QSGW run on LiGaSe2 [Pna21], on the r2SCAN structure finished: calculated min. direct gap = 4.33 eV; vs measured: band gap = 3.34 eV (single crystal, 298 K)
HSE06+D3 run on rock-salt RbBr [Fm-3m] finished: calculated min. direct gap = 5.61 eV; vs measured: optical gap = 6.6 eV (lowest absorption peak)
rev-vdW-DF2 run on skutterudite IrSb3 finished: atomic volume = 26 Å³/atom; vs measured: volume = 24.76 Å³/atom (diffraction)
revPBE run on tetragonal Al1 Ge1 Nd1 [I41md] finished: E_f = -0.7 eV/atom
PBE0 run on cubic GaMo4S8 finished: net magnetization = 0.1 μB/atom
OFR2 run on NaCl-type YbP finished: spin magnetic moment of Yb = 0.00 μ_B; vs measured: ordered moment = 0.79 μB (for Yb)
B3LYP run on Al1 N1 finished: isotropic modulus of rigidity = 137 GPa, E_iso = 336 GPa, orientation-averaged Poisson's ratio = 0.225, second-order elastic constant C11 = 408 GPa, second-order elastic constant C12 = 128 GPa, second-order elastic constant C13 = 94.5 GPa; vs measured: shear modulus = 126 GPa (ceramic, hot-pressed), Young's modulus = 345 GPa (bulk value), Poisson's ratio = 0.24 (ceramic, 298 K, hot-pressed), C11 = 410 GPa, C12 = 140 GPa (hexagonal, single crystal, extracted by fitting measured SAW data, surface acoustic wave velocities), C13 = 99 GPa
DFT-PBE run on orthorhombic O7 Re2 [P212121] (remark: it relaxed far from the starting structure) finished: E_f = -1.6 eV/atom; vs measured: formation enthalpy = -298.4 kcal/mol, or -1.438 eV/atom (298 K)
RPBE run on RTA (RbTiO(AsO4)) finished: unit-cell edge length a = 13.651 Å, lattice constant b = 6.874 Å, cell parameter along the c axis = 11.039 Å; vs measured: a = 13.218, b = 6.65, c = 10.761 Å (10 K, diffraction, on the paper's own axes)
vdW-DF2 run on L21 Ni2ZrAl finished: unit-cell edge length a = 6.244 Å; vs measured: a = 6.12 Å
r²SCANh run on scheelite LiYF4 finished: calculated band gap = 10.0 eV; vs measured: band gap = 10.0 eV (scheelite)
BLYP run on berthierite (FeSb2S4) [Pnma] (remark: it relaxed far from the starting structure) finished: spin magnetic moment of Fe = 3.00 μ_B
PBE+D3 run on Magnéli phase V5O9 finished: spin magnetic moment of V = 1.21 μ_B
HSEsol run on orthorhombic Cd1 Cs1 Te3 Tm1 [Cmcm] finished: unit-cell edge length a = 4.433 Å, lattice constant b = 16.854 Å, cell parameter along the c axis = 11.590 Å; vs measured: a = 4.457, b = 16.824, c = 11.696 Å (293 K, diffraction, on the paper's own axes)
r²SCANh run on tetragonal BiOCl [P4/nmm] (remark: the highest polar mode's) finished: TO phonon frequency at Γ = 498 cm-1
DFT-PBEsol run on rhombohedral Bi1 S2 Tl1 [R-3m] finished: calculated min. direct gap = 0.17 eV; vs measured: band gap = 0.4 eV
revPBE+D3 run on stannite Cu2CdSnSe4 [I-42m] finished: E_f = -0.2 eV/atom
vdW-DF-cx run on vacancy-ordered layered perovskite Cs3Bi2Br9 finished: atomic volume = 38 Å³/atom; vs measured: volume = 38.79 Å³/atom (diffraction)
vdW-DF3-opt2 run on orthorhombic Gd1 Pt1 [Pnma] finished: atomic volume = 22 Å³/atom; vs measured: volume = 22.25 Å³/atom (diffraction)
rev-vdW-DF2 run on orthorhombic Ge1 Li2 O3 [Cmc21] finished: E_f = -2.1 eV/atom
r²SCAN+D3 run on half-Heusler GdPdBi finished: bulk modulus B_0 = 89 GPa
MS2 run on zinc-blende BeTe finished: isotropic modulus of rigidity = 44.1 GPa, E_iso = 107 GPa, orientation-averaged Poisson's ratio = 0.212, second-order elastic constant C11 = 105 GPa, second-order elastic constant C12 = 40.2 GPa, second-order elastic constant C13 = 40.2 GPa; vs measured: BeTe (F-43m): C11 = 89 GPa (film, Raman frequencies of folded acoustic phonons)
PBEsol-1/2 run on rhombohedral Rb1 Se2 Tb1 [R-3m], geometry: r2SCAN-rVV10 (remark: 4f levels left out) finished: calculated band gap = 3.4 eV
r²SCAN+D4 run on orthorhombic Gd1 S3 Sc1 [Pnma] finished: spin magnetic moment of Gd = 6.97 μ_B